DFT results

γ-gallium selenide (#160), +2.4% (0001) biaxial strain by LDA -> softest optical mode frequency at q = 0 (negative if unstable) 57.20 cm-1
HfSeS (#156) by PBE -> effective mass of electrons 0.55 m₀
cubic strontium titanate (#221) by r²SCAN (remark: without LO-TO splitting) -> maximum zone-center phonon frequency (no LO-TO splitting) 540 cm-1 [measured: highest zone-centre phonon 546 cm⁻¹ (cubic perovskite, earlier experimental reports)]
SiSn (R-3m) by GFN1-xTB (tight binding) -> Hill-averaged shear modulus GH 21.95 GPa, Hill-averaged Young's modulus 59.54 GPa, C11 96.91 GPa, C12 54.61 GPa, C13 51.78 GPa, C33 111.1 GPa
GeSiN2O (#4), -1.2% (001) biaxial strain by PBEsol -> longest Ge bond length in the first coordination shell 1.831 angstrom, strain along the (001) plane normal 0.654 %
LaBiTi2O6 (#155), P = 7.5 GPa by PBEsol -> atomic volume 11.5 Å3/atom
ScTaFe2 (#225), with the lattice vectors of TiTaFe2 by PW91 -> magnetic moment per atom 0.00 μB per atom
HgZn2O3 (#156) by PBE -> atomic volume 14.1 Å3/atom
ScBi2SbSe6 (#160) by PET-OMAD-S+D3(BJ) (machine-learned potential) -> atomic volume 25.0 Å3/atom
KCu2VSe4 (Ama2) by PBE (remark: doubtful) -> effective mass of electrons 2.87 m₀
Al2SbAs (#115) by PET-OMAD-S (machine-learned potential) -> bulk modulus B 58 GPa
ZnCdPbO3 (P4mm) by LDA -> average DOS within approximately ±0.4 eV of the Fermi level 0.067 states/eV per atom